Simulation summary

At the SevenNet-0 (machine-learned potential) level, ordered InP0.5As0.5 (P3m1) (-2.4% biaxial strain in the (0001) plane) shows a strain-induced change in total energy of 10.47 meV/atom and a mean biaxial stress (tension positive) of -2.548 GPa.

At the DFT-HSE06 level, Cd4SSeTe2 (P3m1) shows a m_e* of 0.12 m₀.

According to DFT-PBEsol, ordered AlAs0.8Sb0.2 (I-4m2) (+1% uniaxial strain along [001]) has a strain-induced change in total energy of 0.480 meV/atom and a uniaxial tensile stress (negative in compression) of 0.669 GPa.

According to DFT-PBEsol, KAlS2 (I-4m2) has a heat of formation of -1.24 eV atom⁻¹.

According to DFT-r2SCAN, In4BPAs4 (Imm2) (remark: without LO-TO splitting) has a highest optical phonon frequency at Γ of 530 1/cm.

At the HSE06+D3(BJ) level, ZrSn2S2Se4 (P3m1) shows an average volume per atom of 23.4 Å^3/atom.

At the r2SCAN+rVV10 level, LiZnAsO4 (I-4) shows an orientationally averaged effective hole mass (harmonic average) of 2.979 m₀.

At the DFT (LDA) level, Pt3Cd (Pm-3m) (remark: without LO-TO splitting) shows a highest optical phonon frequency at Γ of 199 1/cm.

According to GFN1-xTB (tight binding), zinc-blende BP (F-43m) (-0.8% uniaxial strain along [001]) has an average volume per atom of 11.9 Å^3/atom. Experiment gives unstrained BP (F-43m) a volume of 11.77 Å³/atom (diffraction).

According to r2SCAN+rVV10, In2CoNiSb2 (R3m) (+0.5% biaxial strain in the (10-10) plane) has a density of states within about 0.2 eV of the Fermi energy of 0.293 states/eV per atom, a strain-induced change in total energy of 0.504 meV/atom and a mean biaxial stress (tension positive) of 0.818 GPa.

According to DFT-PBEsol, Cd2HgS2Te (I-4m2) has a heat of formation of -0.36 eV atom⁻¹.

According to DFT-r2SCAN, ordered In0.4Al0.6P (I-4m2) (at 3 GPa) has an average volume per atom of 21.7 Å^3/atom.